DFT results

Ni₂Pd₂Au₃In₂ [P1̄, No. 2] (P1̄ ordering, 43% unlike pairs) was studied in PBEsol, where its energy of formation equals -0.21 eV per atom.
Within HSE06, CaLaIrZn [Amm2, No. 38] is found to have an energy of formation of -0.49 eV per atom.
Ba₂Ca₂PBiS [I4mm, No. 107] was studied in LDA (remark: doubtful: it includes the strain energy of another functional's geometry), where its energy of formation equals -1.32 eV per atom.
La₃Sc₃P₂As₃Sb [Cm, No. 8] was studied in HSE06, where its energy of formation equals -1.53 eV per atom.
Within PBEsol, Mg₂Ga₂O₅ [P6₃/mmc, No. 194] is found to have an energy of formation of -2.26 eV per atom.
Within PBEsol, TiNi2Ga [P4/mmm] is found to have an energy of formation of -0.45 eV per atom. In the lab, TiNi2Ga (Fm-3m) shows a formation enthalpy of -170 kJ/mol, or -0.441 eV per atom (give or take 0.023, by high-temperature direct reaction calorimetry).
Within r2SCAN, W₂V₂CN₃ [Cmmm, No. 65] is found to have an energy of formation of -0.41 eV per atom.
Within r2SCAN, MgSbSe2I [C2/m] is found to have an energy of formation of -0.86 eV per atom.
Within PBEsol, V₂RhCo [P4/mmm, No. 123] is found to have an energy of formation of -0.26 eV per atom.
Within HSE06, In₆AlAs₆P [R3m, No. 160] (remark: doubtful: it includes the strain energy of another functional's geometry) is found to have an energy of formation of -0.39 eV per atom.
BaScGeF [P4/nmm, No. 129] was studied in PET-MAD-S 1.6 (machine-learned potential), where its energy of formation equals -2.09 eV per atom.
Within PET-OMat-S (machine-learned potential), BaAu2P2 [I4/mmm] is found to have an energy of formation of -0.46 eV per atom.
Within LDA, U2CoPtGa [Pmc21] (remark: doubtful: it includes the strain energy of another functional's geometry) is found to have an energy of formation of -0.32 eV per atom.
Within r2SCAN, Ag₄TiGeSe₂Te₄ [Cm, No. 8] is found to have an energy of formation of -0.30 eV per atom.
Within N12, PbCd₂Te₃ [P3m1, No. 156] is found to have an energy of formation of -0.28 eV per atom.
BaY2Hg4 [Immm] was studied in SevenNet-l3i5 (machine-learned potential), where its energy of formation equals -0.47 eV per atom.